Q: What does r²SCAN+U give for Mg3RhW4O16 (P-1)?
A: The atomic volume is 11.0 A^3/atom.

Task: estimate the r²SCAN+rVV10 result for Au1 Cs2 H2 (I4/mmm).
Answer: atomic volume 36.4 A^3/atom

Q: What does r2SCAN give for B8 C4 Nb3 Ti5 (R3̄m)?
A: The atomic volume is 9.5 A^3/atom.

Q: What does r²SCAN+rVV10 give for C3 Pb2 Zr4 (P3̄m1)?
A: The atomic volume is 17.2 A^3/atom.

Task: estimate the r²SCAN+rVV10 result for ordered Hg₀.₅Cd₀.₅S (P3m1).
Answer: atomic volume 25.3 A^3/atom

Q: What does r2SCAN give for Al1 Cu2 La1 Se4 (P3₁21)?
A: The atomic volume is 23.2 A^3/atom.

Task: estimate the HSE06 result for Cs1 Nb3 O8 (P1̄).
Answer: atomic volume 17.5 A^3/atom

Measurements on Ge1 Hf1 O4 (I41/a) find a volume of 10.34 Å³/atom (diffraction).
Q: What does HSEsol give for Ge1 Hf1 O4 (C2)?
A: The atomic volume is 10.1 A^3/atom.

Q: What does r2SCAN give for Mg4CdO5 (C2/m)?
A: The atomic volume is 10.1 A^3/atom.

Q: What does HSE06 give for Ca1 Mg1 Te2 (I4̄2d)?
A: The atomic volume is 38.8 A^3/atom.

Experimentally, Cd2GeO4 (Pnma) has a volume of 13.54 Å³/atom (diffraction).
Task: estimate the HSE06 result for olivine-type Cd₂GeO₄.
Answer: atomic volume 13.8 A^3/atom

Task: estimate the r2SCAN result for O2 Pd1 (C2/m).
Answer: atomic volume 11.4 A^3/atom

Q: What does r2SCAN give for BaMn3O4 (Cccm)?
A: The atomic volume is 15.2 A^3/atom.

Task: estimate the r2SCAN result for Sb3 Te1 Ti4 (P6₃/mmc).
Answer: atomic volume 22.2 A^3/atom

Q: What does r²SCAN+rVV10 give for Mg3 O12 Si4 (Cc)?
A: The atomic volume is 12.0 A^3/atom.

Q: What does r2SCAN give for tetragonal SrHfO3 (I4/mcm)?
A: The atomic volume is 13.7 A^3/atom.

Q: What does r2SCAN give for Bi1 Gd1 O3 (R3̄)?
A: The atomic volume is 15.9 A^3/atom.

Task: estimate the r2SCAN result for Ni4Zn2AlGe (Pmmm).
Answer: atomic volume 11.8 A^3/atom

Task: estimate the HSE06 result for Ba4CeMn3(PO4)8 (C2/m).
Answer: atomic volume 14.0 A^3/atom

Task: estimate the r2SCAN result for HfPd2Pt6 (P63/mcm).
Answer: atomic volume 15.6 A^3/atom

Task: estimate the r2SCAN result for VMo3O8 (P1) (no spin).
Answer: atomic volume 10.6 A^3/atom

Task: estimate the r2SCAN result for GaTh2GeTe2 (Immm).
Answer: atomic volume 27.5 A^3/atom

Q: What does r2SCAN give for C3 Ta2 V1 (C2/m)?
A: The atomic volume is 10.5 A^3/atom.

Task: estimate the HSE06 result for Ge1 Ni1 O3 (R3̄).
Answer: atomic volume 9.6 A^3/atom